Al2SeSCl2 in Pm, monoclinic, -2.4% strain applied along the [010] axis
functional: MN12-SX
onset of strong absorption (10 per μm): 5.620 eV
reflectance at 589 nm: 11.25 %
refractive index at 589 nm: 2.009
extinction coefficient at 589 nm: 0.000
refractive index at 193 nm: 3.067
extinction coefficient at 193 nm: 0.609

Co2Fe7 in P-3m1, trigonal, +1% (0001) biaxial strain
functional: PET-OMat-S (machine-learned potential)
volume: 11.7 Å³ per atom

ZnPd in Pmmn, orthorhombic
functional: SevenNet-l3i5 (machine-learned potential)
shear modulus (Hill average): 25.39 GPa
Young's modulus (Hill average): 70.75 GPa
Poisson's ratio (Hill average): 0.394
longitudinal speed of sound in a polycrystal: 3.901 km/s
transverse speed of sound in a polycrystal: 1.635 km/s
elastic Debye temperature: 223.1 K

NiLaO6Cl in P312, trigonal
functional: mBEEF
remark: not the ground state
volume: 11.9 Å³ per atom

CuNaH2S2 in Pm, monoclinic
functional: r2SCAN
volume: 16.0 Å³ per atom

Pb2GeO4 in Pmc21
functional: HSEsol
theoretical band gap: 1.01 eV

CuInCaS3 in Cmcm, orthorhombic
functional: MACE-MPA-0 (machine-learned potential)
energy of formation: -0.92 eV per atom

zircon-type ytterbium orthovanadate
functional: HSE06
remark: 4f levels left out
theoretical smallest direct gap: 4.537 eV
shear modulus (Hill average): 60.48 GPa
Young's modulus (Hill average): 160.4 GPa
elastic constant C11: 275.8 GPa
elastic constant C12: 58.97 GPa
elastic constant C13: 97.87 GPa
observed: band gap = 3.79 eV (optical absorption)

ZrTiO4 in P2/c
functional: r2SCAN
hole mass (harmonic mean over directions): 1.754 m_e

AlRh2Pt3 in Cmmm, orthorhombic, lattice parameters set to Pt3Cu2Al values
functional: PBEsol
theoretical band gap: 0.00 eV

HgCl2 (mercuric chloride) in Pnma, orthorhombic
functional: r2SCAN+D3(BJ)
theoretical smallest direct gap: 3.163 eV
observed: optical gap = 4.45 eV (300 K, optical absorption edge)

VTiHfN4 in Cmc21, orthorhombic
functional: r2SCAN
volume: 10.0 Å³ per atom